First-principles data

Task: estimate the HSE06 hybrid DFT result for Fe3Al2Sn [P-3m1].
Answer: E_form 0.1 eV/atom

Task: estimate the r2SCAN meta-GGA result for BiTe [Fm-3m, cubic].
Answer: cell volume per atom 34 A^3/atom
Experimentally, BiTe (Fm-3m) has a volume of 33.85 Å³/atom (diffraction).